Calculated properties

[MACE-MPA-0 (machine-learned potential)] Fe4PtNi3 (Cmmm): Hill shear modulus = 76.77 GPa, aggregate Young's modulus Y (VRH) = 201.9 GPa
[PET-OMAD-S (machine-learned potential)] In4SbP3 (P-43m): Hill shear modulus = 27.60 GPa, aggregate Young's modulus Y (VRH) = 71.22 GPa, elastic constant C11 = 81.08 GPa, elastic constant C12 = 44.37 GPa, elastic constant C44 = 36.28 GPa, Poisson's ratio (Voigt–Reuss–Hill average) = 0.290
[Stillinger-Weber (force field)] HgZn5Se3Te3 (P3m1): Hill shear modulus = 26.22 GPa, aggregate Young's modulus Y (VRH) = 69.75 GPa, elastic constant C11 = 111.5 GPa, elastic constant C12 = 55.56 GPa, elastic constant C13 = 45.43 GPa, elastic constant C33 = 101.7 GPa
[MACE-MPA-0 (machine-learned potential)] MgZn4O5 (P63mc): Hill shear modulus = 41.46 GPa, aggregate Young's modulus Y (VRH) = 112.3 GPa, energy difference ΔE with respect to the P3m1 arrangement having 20% dissimilar-atom pairs = 0.438 meV/atom, Poisson's ratio (Voigt–Reuss–Hill average) = 0.355, polycrystalline longitudinal elastic wave velocity vl = 6.125 km s⁻¹, transverse wave speed cT in a polycrystalline solid = 2.905 km s⁻¹
[MACE-MPA-0 (machine-learned potential)] Pb2NiSe2Te (P3m1) (remark: doubtful: it relaxed to a cell whose proportions differ from the given one's by over 8%): Hill shear modulus = 19.05 GPa, aggregate Young's modulus Y (VRH) = 50.85 GPa, elastic constant C11 = 69.21 GPa, elastic constant C12 = 32.39 GPa, elastic constant C13 = 47.23 GPa, elastic constant C33 = 75.42 GPa
[MACE-MPA-0 (machine-learned potential)] Pd2Ni2GeSi3 (Pm): Hill shear modulus = 59.18 GPa, aggregate Young's modulus Y (VRH) = 156.4 GPa
[MACE-MPA-0 (machine-learned potential)] GeSiO4 (Cmmm), on the lattice of ZrSiO4: Hill shear modulus = 83.18 GPa, aggregate Young's modulus Y (VRH) = 179.4 GPa
[PET-OMat-S (machine-learned potential)] fluorite-type PtSn2: Hill shear modulus = 4.79 GPa, aggregate Young's modulus Y (VRH) = 14.12 GPa, elastic constant C11 = 115.7 GPa, elastic constant C12 = 80.66 GPa, elastic constant C44 = 1.17 GPa
[PET-OMat-S (machine-learned potential)] MnFePt2Ni4 (Pmm2): Hill shear modulus = 91.32 GPa, aggregate Young's modulus Y (VRH) = 234.3 GPa, Poisson's ratio (Voigt–Reuss–Hill average) = 0.283, polycrystalline longitudinal elastic wave velocity vl = 4.977 km s⁻¹, transverse wave speed cT in a polycrystalline solid = 2.738 km s⁻¹, elastic-constant Debye temperature TD = 391.1 K
[PET-OMat-S (machine-learned potential)] SnSi7 (P-4m2): Hill shear modulus = 49.41 GPa, aggregate Young's modulus Y (VRH) = 122.1 GPa, elastic constant C11 = 149.4 GPa, elastic constant C12 = 28.01 GPa, elastic constant C13 = 52.53 GPa, elastic constant C33 = 128.0 GPa
[r2SCAN meta-GGA] Sn2PbSi5 (P-42m), on the lattice of Sn2GeSi5: Hill shear modulus = 45.12 GPa, aggregate Young's modulus Y (VRH) = 116.7 GPa, elastic constant C11 = 135.1 GPa, elastic constant C12 = 73.70 GPa, elastic constant C13 = 72.24 GPa
[DFT (PBEsol)] HfCuAl (F-43m) (remark: doubtful): Hill shear modulus = 67.62 GPa, aggregate Young's modulus Y (VRH) = 174.7 GPa, elastic constant C11 = 236.5 GPa, elastic constant C12 = 91.39 GPa, elastic constant C44 = 64.51 GPa, Poisson's ratio (Voigt–Reuss–Hill average) = 0.292
[PET-OMat-S (machine-learned potential)] NiTi2S2Se2 (Cm): Hill shear modulus = 45.57 GPa, aggregate Young's modulus Y (VRH) = 114.9 GPa
[EAM (force field)] CoPt2Ni (I-4m2): Hill shear modulus = 59.64 GPa, aggregate Young's modulus Y (VRH) = 164.6 GPa, elastic constant C11 = 270.4 GPa, elastic constant C12 = 206.8 GPa, elastic constant C13 = 204.6 GPa, elastic constant C33 = 279.9 GPa
[PET-MAD-S 1.6 (machine-learned potential)] Sn4Ge3C (P-43m): Hill shear modulus = 30.79 GPa, aggregate Young's modulus Y (VRH) = 79.68 GPa, elastic constant C11 = 94.83 GPa, elastic constant C12 = 49.39 GPa, elastic constant C44 = 37.73 GPa
[PET-OMat-S (machine-learned potential)] Os4GeSi3 (R3): Hill shear modulus = 68.10 GPa, aggregate Young's modulus Y (VRH) = 183.4 GPa, elastic constant C11 = 345.4 GPa, elastic constant C12 = 150.7 GPa, elastic constant C13 = 109.7 GPa, elastic constant C33 = 364.9 GPa
[DFT (PBEsol)] cubic GaSb: Hill shear modulus = 30.75 GPa, aggregate Young's modulus Y (VRH) = 76.83 GPa, elastic constant C11 = 80.26 GPa, elastic constant C12 = 36.43 GPa, elastic constant C44 = 38.59 GPa, Poisson's ratio (Voigt–Reuss–Hill average) = 0.249 [measured: shear modulus 34.2 GPa (isotropic average of measured elastic constants), Young's modulus 88 GPa (zincblende, isotropic polycrystal average), C11 88 GPa, C12 41.2 GPa (302 K, ultrasonic pulse-echo), C44 43.16 GPa (298 K, ultrasonic wave velocities), Poisson's ratio 0.3 (sphalerite)]
[SevenNet-l3i5 (machine-learned potential)] Ag4TeO5 (P-1): Hill shear modulus = 14.65 GPa, aggregate Young's modulus Y (VRH) = 40.17 GPa, Poisson's ratio (Voigt–Reuss–Hill average) = 0.371, polycrystalline longitudinal elastic wave velocity vl = 3.170 km s⁻¹, transverse wave speed cT in a polycrystalline solid = 1.436 km s⁻¹, elastic-constant Debye temperature TD = 195.7 K
[DFT (PBE)] SrSnO3 (Pm-3m), on the lattice of BaSnO3: Hill shear modulus = 75.57 GPa, aggregate Young's modulus Y (VRH) = 183.6 GPa, elastic constant C11 = 212.2 GPa, elastic constant C12 = 54.71 GPa, elastic constant C44 = 73.53 GPa
[DFT (PBEsol)] Cs2S (P63/mmc): Hill shear modulus = 7.61 GPa, aggregate Young's modulus Y (VRH) = 20.09 GPa, elastic constant C11 = 35.05 GPa, elastic constant C12 = 27.08 GPa, elastic constant C13 = 7.93 GPa
[DFT (PBE)] MgAl (P-6m2): Hill shear modulus = 21.57 GPa, aggregate Young's modulus Y (VRH) = 56.85 GPa, ΔE relative to the CuPt-type structure = 15.64 meV/atom, Poisson's ratio (Voigt–Reuss–Hill average) = 0.318, polycrystalline longitudinal elastic wave velocity vl = 6.067 km s⁻¹, transverse wave speed cT in a polycrystalline solid = 3.136 km s⁻¹
[PET-MAD-S 1.6 (machine-learned potential)] Ta5HfC6 (P-3m1): Hill shear modulus = 144.5 GPa, aggregate Young's modulus Y (VRH) = 364.0 GPa, elastic constant C11 = 439.3 GPa, elastic constant C12 = 135.8 GPa, elastic constant C13 = 186.9 GPa, elastic constant C33 = 369.8 GPa
[DFT (PBE)] Cu4SSe (Amm2): Hill shear modulus = 18.44 GPa, aggregate Young's modulus Y (VRH) = 48.65 GPa, Poisson's ratio (Voigt–Reuss–Hill average) = 0.319, polycrystalline longitudinal elastic wave velocity vl = 3.493 km s⁻¹, transverse wave speed cT in a polycrystalline solid = 1.800 km s⁻¹, elastic-constant Debye temperature TD = 230.0 K
[PET-MAD-S 1.6 (machine-learned potential)] VTaNbC3 (P-3m1), P-3m1 order with 33% unlike pairs: Hill shear modulus = 156.3 GPa, aggregate Young's modulus Y (VRH) = 386.3 GPa, highest Gamma-point phonon wavenumber of the calculated cell = 667.3 cm-1, energy relative to the P3m1 ordering = 1.077 meV/atom, Poisson's ratio (Voigt–Reuss–Hill average) = 0.235, polycrystalline longitudinal elastic wave velocity vl = 6.884 km s⁻¹